Computed values

| compound | symmetry | system | theory | remark | result | experiment |
|---|---|---|---|---|---|---|
| NbTe2 | P63/mmc | - | r2SCAN+rVV10 | - | energy barrier for interlayer sliding 2.08 meV/Å²; sliding energy barrier (higher value if there are two interlayer gaps) 2.08 meV/Å² | - |
| CdHg$_2$MgTe$_4$ | I$\bar{4}$2m | point defect Na$_{\mathrm{i}}$ | the study of a defect (r2SCAN+rVV10, against HSE06's band edges) | - | ΔE$_f$ of the defect at midgap under optimal growth conditions for its formation 0.24 eV; ΔE$_f$ of the interstitial (E$_F$ at mid-gap, μ of the pure element) -1.31 eV | - |
| C$_6$H$_5$O$_4$N$_2$F | P2$_1$/c | - | HSE06 | - | theoretical direct gap E$_g$^dir 4.54 eV | - |
| Ni2Ga2Ge | P-3m1 | (11-20) surface, no spin | r2SCAN | - | surface energy per unit area 1.01 J/m^2 | - |
| SnBeCu$_2$Te$_4$ | I$\bar{4}$2m | elements: metals | r2SCAN+rVV10 | - | lowest antisite pair formation energy 0.13 eV | - |
| HgBeTe2 | I-42d, #122 | without spin polarization | HSEsol | - | theoretical direct gap E$_g$^dir 1.94 eV; mass density 7.12 g cm⁻³ | - |
| IrBiSe | P2$_1$3 | (211) face | r2SCAN | may be polar | surface energy per unit area 1.16 J/m^2 | - |
| cubic perovskite ZrBaO$_3$ | - | - | r2SCAN0 | - | theoretical direct gap E$_g$^dir 6.14 eV; mass density 6.27 g cm⁻³; energy relative to competing phases -54 meV per atom | smallest direct gap = 4.89 eV (cubic perovskite, UV-visible transmittance), density = 6.26 g/cm³ (cubic, theoretical density) |
| DyCuAl3 | I4mm | - | r2SCAN | - | mass density 5.68 g cm⁻³; energy relative to competing phases -4 meV per atom; N(E$_F$) 0.24 per eV per atom | - |
| CN | R$\bar{3}$m | - | r2SCAN+rVV10 | - | mass density 1.99 g cm⁻³; energy relative to competing phases 299 meV per atom; cohesive energy (E$_{coh}$) 5.98 eV atom⁻¹ | - |
| Ta$_2$SrO$_4$ | Pbcm | - | HSE06 | - | magnetic moment per atom 0.00 Bohr magnetons per atom | - |
| A15 Mo3Ga | Pm-3n | (310) surface | r2SCAN | - | work function 4.39 eV | - |
| C49 ZrSi$_2$ | - | - | r2SCAN, with faces that a learned potential relaxed and DFT didn't | - | nanoparticle formation energy ΔE$_f$ at a size of 5 nm, using slab models relaxed only with a machine-learned interatomic potential -0.411 eV atom⁻¹ | - |
| GaMg$_2$AgTe$_4$ | I$\bar{4}$2m | point defect Li$_{\mathrm{i}}$ | r2SCAN+rVV10, against HSE06's band edges | - | position of the defect's donor level below E$_{CBM}$ 0.44 eV; acceptor ionization energy 1.74 eV; min(E$_T$ − E$_V$, E$_C$ − E$_T$) for the deepest defect level 0.44 eV | - |
| Al$_6$In$_{17}$LaO$_{36}$ | P1 | - | HSE06 | - | theoretical E$_g$^SOC 3.37 eV | - |
| K$_3$As$_2$Te$_4$ | C2/c | (111) face | r2SCAN | - | surface energy per unit area 0.16 J/m^2 | - |